DFT results

cubic La$_{2}$IrPd (space group Fm$\bar{3}$m), (110) facet, 5.0 Å thick film by PBEsol → density of states within about 0.2 eV of the Fermi energy 0.595 states/eV per atom
hexagonal Sc$_{3}$Ru$_{3}$BP$_{2}$ (space group P$\bar{6}$2m), (10$\bar{1}$0) facet, 22.6 Å thick film by PBEsol → WF 3.71 eV
Mn2RuZnN (space group P4/mmm) by PBEsol → density of states within about 0.4 eV of the Fermi energy 0.672 states/eV per atom, highest spin moment of any atom 2.045 μ_B
trigonal PdAs$_{2}$O$_{6}$ (palladium metaarsenate) (space group P$\bar{3}$1m), (11$\bar{2}$0) facet, 9.8 Å thick film by r2SCAN → E$_{vac}$ − E$_{CBM}$ 6.37 eV
gadolinium titanate pyrochlore, lutetium at the gadolinium position, 1 of 8 replaced by PBEsol → lattice parameter a 10.11 angstrom, doped-site bond distance d$_{avg}$, averaged over the 2 nearest neighbours 2.125 angstrom, lattice volume change on a per-atom basis -0.583 %
tetragonal GaNbO$_{4}$ (gallium niobate) (space group I4$_{1}$md), (110) facet, 7.0 Å thick film by vdW-DF3-opt2 → E$_{vac}$ − E$_{CBM}$ 5.02 eV
hexagonal Sc$_{2}$Zn$_{3}$Al (space group P6$_{3}$/mmc), (10$\bar{1}$0) facet, 4.5 Å thick film by rev-vdW-DF2 (remark: doubtful: it includes the strain energy of another functional's geometry) → surface formation energy 1.46 J m⁻²
tetragonal CuAgO$_{2}$ (space group I4$_{1}$22) by r2SCAN → density 6.718 g cm⁻³, mean nearest-neighbour distance 1.971 angstrom, lattice parameter a 4.404 angstrom, unit-cell parameter c 10.37 angstrom, average distance d$_{avg}$ from Ag to the 4 nearest atoms 2.166 angstrom, average distance d$_{avg}$ from Cu to the 4 nearest atoms 1.906 angstrom
rhombohedral V$_{7}$Co$_{6}$ (space group R$\bar{3}$m), (10$\bar{1}$1) facet, 11.9 Å thick film by vdW-DF2 (remark: doubtful: it includes the strain energy of another functional's geometry) → surface formation energy 2.46 J m⁻²
Hf2RuSi2 (space group C2/m), Co substituting for Ru, 1 in 6 by AM05 → density of states within about 0.4 eV of the Fermi energy 0.510 states/eV per atom
B20 PtAl (space group P2$_{1}$3) by PBEsol → volume 14.5 A^3/atom
cubic ScRhCoIn (space group F$\bar{4}$3m), (110) facet, 8.8 Å thick film by r2SCAN → density of states within about 0.2 eV of the Fermi energy 0.675 states/eV per atom
SrW2O6 (space group C2/m), (010) surface, 4.4 Å film by LDA → E$_{vac}$ − E$_{VBM}$ 6.64 eV
trigonal Rb$_{4}$Al$_{3}$InBi$_{4}$H$_{4}$ (space group P3m1) by LAK (remark: doubtful: it includes the strain energy of another functional's geometry) → formation energy -0.33 eV per atom
wolframite-type scandium niobate, arsenic at the scandium position, 1 of 4 replaced by HSE06 → calculated widest gap in the density of states around E$_{F}$ 3.560 eV, calculated electronic gap between occupied and empty levels 3.560 eV [experimental value: undoped ScNbO4 (monoclinic wolframite-type, P2/c): band gap 4.8 eV (powder, UV-vis diffuse reflectance)]
rhombohedral Cd$_{2}$HfSnO$_{6}$ (space group R3), neutral lithium interstitial defect, 30-atom cell, μ$_{i}$ = μ$_{i}$(pure element) by MACE-MPA-0 (machine-learned potential) → formation enthalpy -0.38 eV